Simulation summary

* NiCl2 in C2/m: optB86b-vdW (remark: not the ground state) calculated E_g 0.80 eV; vs lab value: NiCl2 (R-3m): band gap 4.7 eV (single crystal, 100 K, photoconductivity)
* NaCl-type barium sulfide: HSE06@PBE calculated E_g 3.05 eV; vs lab value: band gap 3.8 eV (rock salt)